DFT results

Compound  Space group  Case  measured  Theory  Remark  Result
LiFeTi2O6  R3, rhombohedral  Na_Li center, 1 in 4  -  r2SCAN  not the ground state  a-axis lattice constant 5.059 Å; c 13.82 Å; average of the 6 shortest interatomic distances from the doping site 2.255 Å; relative change in mean atomic volume 1.605 %
MgSnSb2  I-42d  In substituting for Sn, 1 in 10  -  r2SCAN  -  a-axis lattice constant 6.560 Å; c 12.91 Å; average of the 4 shortest interatomic distances from the doping site 2.826 Å; relative change in mean atomic volume -0.141 %
fct CoPt  -  -  a = 2.691, c = 3.684 Å (diffraction)  PBEsol  -  a-axis lattice constant 2.656 Å; c 3.670 Å
YGe2NbO8  I-4m2, tetragonal  Bi_Ge center (site 1 of 2), 1 in 6  -  r2SCAN  -  a-axis lattice constant 6.815 Å; c 6.425 Å; average of the 4 shortest interatomic distances from the doping site 2.042 Å; relative change in mean atomic volume 4.210 %
YCu2O4  C2/c  Cl substituting for O, 1 in 16  -  r2SCAN  -  a-axis lattice constant 8.047 Å; b-axis lattice constant 9.727 Å; c 5.745 Å; average of the 2 shortest interatomic distances from the doping site 2.190 Å; relative change in mean atomic volume 4.797 %
triiron silicide  Fm-3m, cubic  Zn_Fe center (next to 4 Fe and 4 Si), 1 in 24  -  PBEsol  -  a-axis lattice constant 5.543 Å; average of the 8 shortest interatomic distances from the doping site 2.454 Å; relative change in mean atomic volume 0.770 %
uranium oxide telluride  P4/nmm, tetragonal  -  a = 4, c = 7.49 Å (PbFCl type)  PBEsol  -  a-axis lattice constant 3.940 Å; c 7.391 Å
Y2O2Te  I4/mmm  -  -  r2SCAN  -  a-axis lattice constant 3.924 Å; c 12.46 Å
ScIn3Ga4N8  Pm  O substituting for N (site 8 of 8), 1 in 16  -  r2SCAN  -  a-axis lattice constant 5.868 Å; b-axis lattice constant 3.368 Å; c 10.85 Å; average of the 4 shortest interatomic distances from the doping site 2.128 Å; relative change in mean atomic volume 1.056 %
Zr5CuSb3  P63/mcm, hexagonal  Na_Zr center (8-fold site), 1 in 20  -  r2SCAN  -  a-axis lattice constant 8.612 Å; c 5.843 Å; average of the 8 shortest interatomic distances from the doping site 3.028 Å; relative change in mean atomic volume 0.372 %
HfTa5N6  P-3m1, trigonal  Nb_Hf center, 1 in 4  -  r2SCAN  -  a-axis lattice constant 2.923 Å; c 17.65 Å; average of the 6 shortest interatomic distances from the doping site 2.273 Å; relative change in mean atomic volume -0.377 %
chalcopyrite copper aluminium disulphide  -  Sb_Al center, 1 in 8  -  r2SCAN  -  a-axis lattice constant 5.333 Å; c 10.66 Å; average of the 4 shortest interatomic distances from the doping site 2.611 Å; relative change in mean atomic volume 3.215 %